Crystal  Space group  Theory  Remark  Result  experiment
Ca<sub>2</sub>PtH<sub>4</sub>  I4/mmm  HSE06 hybrid DFT  -  computed least direct gap 1.02 eV  -
K<sub>6</sub>Si<sub>2</sub>O<sub>7</sub>  P2<sub>1</sub>/c  r2SCAN+rVV10  -  shear modulus 25 GPa; Young's modulus 65 GPa  -
NaCu<sub>3</sub>O<sub>4</sub>  Pm-3n  r2SCAN meta-GGA  the magnetic order is undecided  largest atomic moment 0.27 μB; magnetisation 0.00 T; size of the spin polarisation at Fermi level 0.0 %; lead of parallel spins over the best other order -3 meV per magnetic atom  -
RuTeSe  Pca2<sub>1</sub>  r2SCAN meta-GGA  -  formation energy -0.44 eV/atom  -
strontium scandate (SrSc<sub>2</sub>O<sub>4</sub>)  Cmcm  DFT (PBE)  -  volume 12.8 Å³/atom  -
Cd(CN)<sub>2</sub>  C2/m  r2SCAN, on the structure from r2SCAN  -  electronic permittivity in r2SCAN 2.58  -
uranium diboride (UB<sub>2</sub>)  P6/mmm  r2SCAN meta-GGA  -  volume 11.1 Å³/atom  volume 11.28 Å³/atom (diffraction)
MgSeO3  Pnma  DFT (PBE)  -  formation energy -1.60 eV/atom  MgSeO3 (phase not stated): formation enthalpy -900.34 kJ/mol (298.15 K, solution calorimetry)
NaFe<sub>3</sub>O<sub>5</sub>  P2<sub>1</sub>  DFT (PBE)  -  largest atomic moment 3.18 μB; magnetisation 0.00 T; lead of parallel spins over the best other order -671 meV per magnetic atom  -
Ca3TlN  Pm-3m  r2SCAN meta-GGA  -  computed band gap 0.00 eV  -
Sr<sub>2</sub>BN<sub>2</sub>I  R-3m  r2SCAN+rVV10  -  volume 23.0 Å³/atom  Sr2BN2I (P21/m): volume 23.97 Å³/atom (diffraction)
CoGeTe  Pbca  r2SCAN+rVV10  -  net magnetic moment 0.00 μB/atom  -
Ba2PbCl6  P31c  r2SCAN+rVV10  -  volume 28.3 Å³/atom  -
Ta<sub>6</sub>CN<sub>2</sub>  P312  r2SCAN meta-GGA  -  density 15.48 g/cm³; cohesive energy 8.14 eV/atom; states at Fermi level 0.284 per eV per atom  -
rocksaline MgWN<sub>2</sub>  -  DFT (PBE)  -  formation energy -0.89 eV/atom  -
Nb2ReRu  Fm-3m  DFT (PBE)  -  shear modulus 96.1 GPa; Young's modulus 256 GPa  -